Simulation summary

compound & symmetry & system & expt. & method & mean atomic volume [Å³/atom] \\
\hline
HfZrN$_2$F$_2$ & P-4m2 & uniaxial [110] strain of +1% & - & DFT (PBE) & 11.7 \\
Ag$_3$Cu$_2$NiSn$_2$ & Pm & biaxially strained by +3% in the (001) plane & - & DFT (PBEsol) & 16.3 \\
KNaZn2F6 & Fm-3m & -1.5% uniaxial strain along [001] & - & SevenNet-l3i5 (machine-learned potential) & 13.6 \\
Nb2Mo2SSe7 & P3m1 & -0.5% biaxial strain in the (0001) plane & - & PBE+D3(BJ) & 19.9 \\
Pb$_3$Ga$_5$ & C222 & - & - & DFT-LDA & 22.2 \\
Ge$_2$SeTe & Cm & uniaxial [010] strain of +0.75% & - & DFT (PBEsol) & 24.1 \\
Eu4Rh7Pb6 & Im-3m & - & - & PBE+U & 22.5 \\
NaCl-type zinc selenide & - & - & ZnSe (F-43m): volume 22.55 Å³/atom (diffraction) & DFT-LDA & 17.7 \\
SnSi$_5$ & P3m1 & - & - & PET-MAD-S 1.6 (machine-learned potential) & 22.4 \\
SnWSe$_4$ & P2/m & - & - & rev-vdW-DF2 & 24.0 \\
Al6P5N & P31m & - & - & LAK & 18.6 \\
Ti$_2$PbCN$_2$ & P3m1 & - & - & PET-OMat-S (machine-learned potential) & 12.9 \\
MoWN$_2$ & P-6 & - & - & DFT (PBE) & 11.0 \\
LuAgV$_4$O$_{12}$ & P-1 & biaxially strained by -0.5% in the (001) plane & - & MACE-MPA-0 (machine-learned potential) & 15.7 \\
AsNbO$_4$ & Pna2$_1$ & uniaxial [001] strain of +0.8% & - & MACE-MPA-0 (machine-learned potential) & 14.4 \\
ScSi$_2$TaO$_8$ & I-4m2 & - & - & SevenNet-l3i5 (machine-learned potential) & 10.6 \\